tetragonal ZrO$_2$, uniaxial [110] strain of +2.4% by GW (G0W0 from PBE) → calculated electronic band gap 5.28 eV [observed: unstrained ZrO2 (tetragonal, P42/nmc): band gap 5.8 eV]
ZrTe$_2$, free-standing 2D crystal, uniaxial strain ε$_{xx}$ = -0.5%, x ∥ shortest lattice vector by PBE → calculated electronic band gap 0.00 eV
ordered Ba$_{0.5}$Ca$_{0.5}$Hf$_{0.5}$Zr$_{0.5}$O$_3$ in F$\bar{4}$3m, using the SrCaHfZrO$_6$ cell parameters by WC → calculated electronic band gap 3.34 eV
ordered PbS$_{0.4}$Se$_{0.6}$ in R$\bar{3}$m by PBE → calculated electronic band gap 0.44 eV
InCoO$_3$ in P4mm, pressure: 6 GPa by AM05 → calculated electronic band gap 0.00 eV
ordered Zr$_{0.5}$Ti$_{0.5}$S$_2$ in P$\bar{4}$m2 by r2SCAN → calculated electronic band gap 0.50 eV
Cs₂NaAlCl₆ in Fm3̄m by revPBE → calculated electronic band gap 4.36 eV
ordered ScSbSe$_{1.5}$Te$_{1.5}$ in R3m by r2SCAN → calculated electronic band gap 0.28 eV
ordered In$_{0.25}$Ga$_{0.75}$Te$_{0.5}$Se$_{0.5}$ in P3m1, ε$_{biax}$ = -2.4% in the (0001) plane by GW (G0W0 from PBE) → calculated electronic band gap 1.15 eV
CaF$_2$ in P4/mmm by HSEsol → calculated electronic band gap 7.38 eV [observed: CaF2 (Fm-3m): optical gap 11.11 eV (single crystal, synchrotron normal-incidence reflectance)]
Sb$_2$Se$_2$Te, free-standing 2D crystal, under an in-plane biaxial strain of +3% by HSE06 → calculated electronic band gap 0.81 eV
InLiO in P4/mmm, ε$_{biax}$ = +0.8% in the (110) plane by PBE → calculated electronic band gap 0.00 eV
Mn$_3$NiN in P$\bar{4}$m2 by TPSS → calculated electronic band gap 0.00 eV
Mg$_2$PCl in R3m, ε$_{biax}$ = -2.4% in the (0001) plane by HSE06@PBE → calculated electronic band gap 0.97 eV
cubic perovskite RbZnF$_3$ by HSE06@PBE → calculated electronic band gap 6.05 eV
MgSnZn2O4 in Cm, +1.5% uniaxial strain along [001] by LDA → calculated electronic band gap 0.86 eV